Calculated properties

orthorhombic Fe$_2$Pt$_3$Ni$_3$ [Pmmm], neutral point defect $\mathrm{H_{i}}$, supercell of 32 atoms
functional: r²SCAN+rVV10
density of states within about 0.4 eV of the Fermi energy: 0.627 states/eV per atom
spin polarization ratio near the Fermi energy: -60.23 %
total magnetic moment per cell: 41.13 Bohr magnetons
maximum spin magnetic moment on a single atom: 3.436 Bohr magnetons

V$_2$WSi$_2$, (100) surface slab, slab thickness of about 10 Å, indexed in the ordered cell, V atoms nearest the surface replaced with Nb
functional: rev-vdW-DF2
electron work function: 4.55 eV

4H-SnS2 [P63mc]
functional: rev-vdW-DF2
theoretical largest energy gap near the Fermi level: 1.031 eV
theoretical HOMO-LUMO gap: 1.031 eV
measured: band gap = 2.22 eV (4-layer polytype, optical absorption)

stannite Cu$_2$CdSnSe$_4$ [I$\bar{4}$2m], point defect $\mathrm{Ir_{Sn}}$, 1 out of 4
functional: PBEsol
theoretical HOMO-LUMO gap: 0.000 eV

monoclinic CdS [Cm]
functional: MACE-MPA-0+D3(BJ) (machine-learned potential)
average volume per atom: 25.3 Å3/atom
measured: CdS (F-43m): volume = 24.81 Å³/atom (diffraction)

In6P5As [Pm], Si substituting for P (site 2 of 5), 1 in 10
functional: r²SCAN
remark: doubtful
total magnetic moment per cell: 0.331 Bohr magnetons
maximum spin magnetic moment on a single atom: 0.067 Bohr magnetons

tetragonal Cr$_{31}$Sb [I$\bar{4}$m2]
functional: PBEsol
density of states within about 0.4 eV of the Fermi energy: 0.861 states/eV per atom

orthorhombic SrLaAg$_{10}$ [Pmmm], point defect $\mathrm{Zn_{Ag}}$ (site 2 of 5), 1 out of 20
functional: HSE06
energy of substitution: -0.14 eV

Ta3W5 [R32]
functional: revTPSS
remark: doubtful: it includes the strain energy of another functional's geometry
mixing energy relative to W and Ta in the Pm$\bar{3}$n structure: -24.32 meV/atom

tetragonal Nb$_5$WMo$_4$ (1 0 1) [P4/mmm], 12.5 Å thick
functional: r²SCAN
electron work function: 3.61 eV

orthorhombic CsKPb$_2$Br$_6$ [Amm2]
functional: PBEsol
remark: doubtful
average high-frequency dielectric constant: 4.258
orientationally averaged refractive index in the long-wavelength limit: 2.063

Ga5As2Sb3 [I-4m2], (100) surface, 6.3 Å film
functional: HSEsol
VBM depth below vacuum: 4.99 eV

orthorhombic Sn$_3$SiO$_8$ [Immm]
functional: HSE06
theoretical largest energy gap near the Fermi level: 3.401 eV
theoretical HOMO-LUMO gap: 3.401 eV

rhombohedral SrAg$_2$Zn [R$\bar{3}$m]
functional: PET-OMat-S (machine-learned potential)
incompressibility: 40 GPa

monoclinic SbTeI [C2/m], neutral point defect $\mathrm{Sb_{I}}$, supercell size: 36 atoms, reference: pure elements
functional: rVV10
ΔE$_f$: 2.42 eV

orthorhombic Fe$_2$TlS$_3$ [Cmcm], neutral point defect $\mathrm{V_{S}}$ (4-fold site), supercell size: 24 atoms, reference: pure elements
functional: r²SCAN
remark: doubtful
ΔE$_f$: 0.78 eV

tetragonal Sc$_5$Al$_3$N$_8$ [P4mm]
functional: LDA
remark: doubtful: it includes the strain energy of another functional's geometry
formation enthalpy: -2.19 eV atom⁻¹

orthorhombic Sn$_2$Ge$_5$Si [Pmm2], point defect $\mathrm{As_{Si}}$, 1 out of 4
functional: HSE06
theoretical HOMO-LUMO gap: 0.000 eV

Zr2N2O [Immm], under +3% of biaxial strain in the (100) plane (on the ordered crystal's own axes)
functional: DD-RSH-CAM
theoretical largest energy gap near the Fermi level: 3.533 eV
theoretical HOMO-LUMO gap: 3.533 eV

TiSnPt2S8 [P3m1], neutral Sn interstitial, 36-atom cell, from the pure elements
functional: optB88-vdW
remark: doubtful: it includes the strain energy of another functional's geometry
ΔE$_f$: 0.56 eV

rhombohedral BaAu$_6$Ge (11$\bar{2}$0) [R$\bar{3}$m], 10.2 Å thick
functional: PBEsol
theoretical VBM–CBM gap: 0.00 eV

B2 NiMn, point defect $\mathrm{Ge_{Mn}}$, 1 out of 16
functional: r²SCAN
density of states within about 0.4 eV of the Fermi energy: 0.519 states/eV per atom
spin polarization ratio near the Fermi energy: -41.77 %
total magnetic moment per cell: 72.17 Bohr magnetons
maximum spin magnetic moment on a single atom: 3.879 Bohr magnetons

tetragonal CdSnZn$_2$Te$_4$ [I$\bar{4}$]
functional: PBEsol
effective mass of electrons: 0.23 m_e

La5Ga4Al [P4/mmm], neutral Ga-on-Al antisite, 40-atom cell
functional: PBEsol
density of states within about 0.4 eV of the Fermi energy: 0.674 states/eV per atom